Q: What does DFT (PBEsol) give for K2Ag2SeTe (P4mm, No. 99) (+2% biaxial strain parallel to (001))?
A: The total energy per atom referenced to zero strain is 2.377 meV per atom and the average of the two in-plane principal stresses (tension taken as positive) is 0.820 GPa.

Q: What does SevenNet-l3i5 (machine-learned potential) give for the lanthanum scandium oxide La3ScO6 (Pm, No. 6)?
A: The enthalpy of formation is -3.45 eV atom⁻¹.

Task: estimate the DFT (PBEsol) result for the titanium tin oxide TiSnO4 (C2, No. 5).
Answer: ρ_calc 2.708 g/cm³, average distance from each atom to its closest neighbor 1.860 Å, unit-cell parameter a 10.12 Å, unit cell dimension b 5.827 Å, c 9.590 Å and conventional unit cell angle β 90.79 deg

Task: estimate the DFT (PBEsol) result for In3PAs2 (P3m1, No. 156) (remark: doubtful).
Answer: Hill-averaged shear modulus GH 25.20 GPa, VRH Young's modulus 66.13 GPa, single-crystal elastic constant C11 96.49 GPa, single-crystal elastic constant C12 46.89 GPa, single-crystal elastic constant C13 33.57 GPa and single-crystal elastic constant C33 106.8 GPa

Q: What does GFN1-xTB (tight binding) give for B6N5As (P-62m, No. 189)?
A: The lowest Γ-point phonon frequency excluding acoustic modes (imaginary reported as negative) is -202.1 cm-1.

Q: What does DFT (PBEsol) give for a nanosheet of indium gallium telluride InGa5Te6 (strained -2.4% along both in-plane axes)?
A: The EA is 3.50 eV.

Task: estimate the MACE-MPA-0 (machine-learned potential) result for the barium osmium aluminum oxide Ba2OsAlO6 (Fm-3m, No. 225) (remark: not the ground state).
Answer: aggregate compressional wave velocity VP 5.765 km s⁻¹, S-wave velocity of the polycrystalline material 3.118 km s⁻¹ and Debye temperature from elastic wave velocities 443.0 K

Q: What does DFT (r2SCAN) give for NiBNP (P-6m2, No. 187) (+2.4% biaxial strain parallel to (0001)) (remark: doubtful)?
A: The average vF is 2.851 10⁵ m/s.

Task: estimate the DFT (r2SCAN) result for GeTiO4 (F-43m) (-3% biaxial strain in the (001) plane).
Answer: total energy per atom referenced to zero strain 9.962 meV per atom and average of the two in-plane principal stresses (tension taken as positive) -2.217 GPa

Q: What does DFT (PBE) give for hexagonal close-packed Ir (+1.5% biaxial strain parallel to (11-20))?
A: The N(E) within ~0.2 eV of EF is 1.255 states/eV per atom, the total energy per atom referenced to zero strain is 13.50 meV per atom and the average of the two in-plane principal stresses (tension taken as positive) is 9.537 GPa.

Task: estimate the DFT (r2SCAN) result for LaSO (Cmce) (+1.5% uniaxial strain along [100]).
Answer: volume per atom 19.7 Å³ per atom
Measurements on unstrained LaSO (Cmce) find a volume of 19.43 Å³/atom (diffraction).

Task: estimate the PET-OMat-S (machine-learned potential) result for hcp Mg.
Answer: lowest Γ-point phonon frequency excluding acoustic modes (imaginary reported as negative) 130.9 cm-1